C14H24N2NiO15P4 (C2/c): theory against experiment

Volume
- calculated, r²SCAN+rVV10: 9.161 Å³/atom
- calculated, rVV10: 9.392 Å³/atom
- lab: 9.56 Å³/atom (293 K, diffraction)